Computed values

| Crystal | Symmetry | System | Functional | Remark | Formation energy [eV per atom] | measured |
|---|---|---|---|---|---|---|
| Li4BaN2 | I41/amd | - | DFT-PBEsol | doubtful: it includes the strain energy of another functional's geometry | -0.45 | - |
| HfO2 | Pbca | - | DFT-PBE | doubtful: it includes the strain energy of another functional's geometry | -3.56 | HfO2 (monoclinic, P21/c): formation enthalpy -1144.7 kJ/mol, or -3.9547 eV/atom (298 K) |
| Li7AgAuN3 | R3m | - | PBE+D3 | doubtful: it includes the strain energy of another functional's geometry | -0.34 | - |
| ScAlTaNbO8 | P2 | - | DFT (LDA) | doubtful: it includes the strain energy of another functional's geometry | -3.38 | - |
| zinc-blende CdS | F-43m | - | PBE+D3(BJ) | doubtful: it includes the strain energy of another functional's geometry | -0.67 | formation enthalpy -147.6 kJ/mol (powder, 298 K, oxide melt drop solution calorimetry) |
| HfSiO4 | I-4m2 | - | SevenNet-0+D3(BJ) (machine-learned potential) | - | -2.98 | HfSiO4 (hafnon (zircon structure), I41/amd): formation enthalpy -2050.6 kJ/mol (298 K, drop solution calorimetry) |
| ordered Sn0.5Si0.5O2 | C2 | - | RPBE | doubtful: it includes the strain energy of another functional's geometry | -1.82 | - |
| RuCo2 | C2/m | - | DFT (r2SCAN) | doubtful: it includes the strain energy of another functional's geometry | 0.16 | - |
| ZnSiO3 | Ibam | - | PBE+D3(BJ) | doubtful: it includes the strain energy of another functional's geometry | -2.10 | ZnSiO3 (phase not stated): formation enthalpy -294.6 kcal/mol (298 K) |
| Co2NiPt2CuAl6 | Pmm2 | - | DFT-PBEsol | - | -0.67 | - |
| ordered Mg0.25Cd0.5Zn0.25O | Amm2 | - | r²SCAN+rVV10 | - | -1.69 | - |
| ordered Bi2S1.5Te1.5 | C2/m | ultrathin sheet, 1 monolayer | DFT (LDA) | doubtful: it includes the strain energy of another functional's geometry | -0.27 | - |